HSE06@PBE run on Hf2ZrSe6 (C2/m), atomically thin sheet, thickness 1 layer finished: VBM depth below vacuum = 5.9 eV
PBEsol run on rhombohedral dibismuth tritelluride, atomically thin sheet, thickness 1 layer finished: VBM depth below vacuum = 5.4 eV [experimental value: Bi2Te3 (R-3m): ionisation energy = 5.3 eV (photoemission threshold)]
PBE+D3(BJ) run on MoSSe (Cm), atomically thin sheet, 2 layers thick (remark: doubtful) finished: VBM depth below vacuum = 5.2 eV
r²SCAN run on Lu4S5O (C2), (100) surface, 14.7 Å film finished: VBM depth below vacuum = 5.8 eV
PBE run on TiO2 (titanium(IV) oxide) (Pnma), (001) slab, thickness t = 13.6 Å finished: VBM depth below vacuum = 6.6 eV [experimental value: TiO2 (P42/mnm): ionisation energy = 7.36 eV (single crystal, (001) face, photoelectron spectroscopy)]
PBE run on ferroelectric lithium metatantalate (11-20) surface, thickness t = 5.2 Å finished: VBM depth below vacuum = 6.3 eV
LDA run on zinc blende indium monophosphide (110) surface (F-43m), thickness t = 16.7 Å finished: VBM depth below vacuum = 5.2 eV [experimental value: ionisation energy = 5.85 eV ((110) face, photoemission)]
TPSS run on H2CdO2, sheet finished: VBM depth below vacuum = 4.4 eV
HSE06 run on AlB3P2As2 (11-20) surface (R3m), thickness t = 8.5 Å finished: VBM depth below vacuum = 5.5 eV
PBE run on YSc2In3N6 (100) surface (C2/m), thickness t = 7.0 Å finished: VBM depth below vacuum = 4.3 eV
PBE run on ordered Si0.5Sn0.5 (100) surface (Imm2), 8.4 Å slab, dangling bonds saturated with H finished: VBM depth below vacuum = 4.5 eV
PBEsol run on Ca4CTeI2 (010) surface (C2/m), thickness t = 4.2 Å finished: VBM depth below vacuum = 3.0 eV